Computed values

Ni3In3Sb2 (Pmm2, no. 25) (at the lattice parameters of Ag3In3Sb2) was studied in TPSS, where its DOS near EF (about ±0.2 eV) equals 0.800 states/eV per atom.
Within MACE-MPA-0 (machine-learned potential), CsLiSO4 (P63) is found to have a ΔEf of -2.05 eV atom⁻¹.
IrCoAl2 (P4/mmm, no. 123) was studied in DFT (LDA), where its bulk modulus B equals 232 GPa.
LiBiS2 (P4/mmm, no. 123) (+0.75% biaxial strain parallel to (001)) was studied in CHGNet 0.3.0 (machine-learned potential), where its V/N equals 22.4 Å³/atom.
Within DFT-PBE, NaSi (C2/c, no. 15) (+0.8% biaxial strain parallel to (001)) is found to have an effective mass of electrons of 0.30 m_e.
CaSrZr2O6 (P4/mmm) was studied in DFT-PBE (remark: doubtful: it includes the strain energy of another functional's geometry), where its ΔEf equals -3.17 eV atom⁻¹.
stannite Cu2ZnSnSe4 was studied in DFT (LDA) (remark: doubtful: it includes the strain energy of another functional's geometry), where its ΔEf equals -0.35 eV atom⁻¹. Experiment gives Cu2ZnSnSe4 (I-4) a formation enthalpy of -392 kJ/mol (calorimetry of direct synthesis from the elements).
Within DFT-PBEsol, cubic double perovskite Sr2GaSbO6 (biaxially strained by +2% in the (110) plane, cell otherwise fixed) is found to have a calculated smallest direct gap of 0.589 eV.
Cd2HgS2Se (P3m1, no. 156) (at 1.5 GPa) was studied in AM05, where its V/N equals 25.6 Å³/atom.
Within DFT-PBE, L12 LaTl3 (Pm-3m) is found to have a V/N of 29.4 Å³/atom.
Al4AsSb3 (R3m, no. 160) was studied in DFT (LDA), where its ΔEf equals -0.24 eV atom⁻¹.
Within DFT-PBE, MoRu2Al (Fm-3m, no. 225) is found to have a V/N of 14.3 Å³/atom.
Zn3HgSTe3 (Pmm2) was studied in PET-OMat-S (machine-learned potential), where its Voigt–Reuss–Hill shear modulus equals 19.98 GPa and its isotropic Young's modulus in the Voigt–Reuss–Hill (VRH) scheme equals 52.04 GPa.
NbW2MoSi8 (P2/m, no. 10) was studied in PET-MAD-S 1.6 (machine-learned potential), where its ΔEf equals -0.39 eV atom⁻¹.
InGaAl2P4 (P-4m2, no. 115) was studied in DFT-r2SCAN, where its bulk modulus B equals 84 GPa.
Cs2AgPBr6 (P4/mmm, no. 123) was studied in DFT-r2SCAN, where its density ρ equals 4.596 g/cm³, its average nearest-neighbor distance ⟨dNN⟩ equals 2.851 Å, its unit cell dimension a equals 5.321 Å, its length of lattice vector c equals 11.28 Å and its average Ag-site bond length (4 nearest neighbors) equals 2.661 Å.
Within DFT-PBEsol, La2MnAlO6 (P4/mmm, no. 123) (remark: doubtful) is found to have a degree of spin polarisation around EF of -51.21 %.
Within DFT-r2SCAN, Sc4Al3N7 (R-3m) (-1% biaxial strain in the (0001) plane) is found to have a perpendicular strain ε⊥ along the (0001) normal of 0.340 %.
Co2CrVO6 (C2, no. 5) was studied in DFT-r2SCAN, where its largest local magnetic moment (spin contribution) equals 2.760 μB.
InScN2 (P-4m2) was studied in DFT-PBEsol, where its harmonic mean of the directional hole effective masses equals 1.103 m_e, its Voigt–Reuss–Hill shear modulus equals 44.04 GPa, its isotropic Young's modulus in the Voigt–Reuss–Hill (VRH) scheme equals 119.7 GPa, its elastic stiffness c11 equals 232.5 GPa and its elastic stiffness c12 equals 76.59 GPa.
Within DFT-r2SCAN, TaNb4C5 (R-3m, no. 166) is found to have a DOS near EF (about ±0.2 eV) of 0.370 states/eV per atom.
A two-dimensional crystal of La2GeBr2 (under an in-plane biaxial strain of +0.8%) was studied in DFT-r2SCAN, where its valence band maximum below the vacuum level equals 4.90 eV.
TaTiO4 (Cmmm) (on the lattice of TaNbO4) was studied in DFT-PBE, where its magnetization M equals 0.09 μB/atom.
Cu3HgC (Pm-3m, no. 221) (+2.4% biaxial strain parallel to (001)) was studied in DFT-PBE (remark: without LO-TO splitting), where its maximum zone-center phonon frequency (no LO-TO splitting) equals 611 cm^-1.